Benchmark for C7H9ClN4O2 (P-1)

Volume
- calculated, r²SCAN+rVV10: 9.31 Å³/atom
- measured: 9.88 Å³/atom (120 K, diffraction)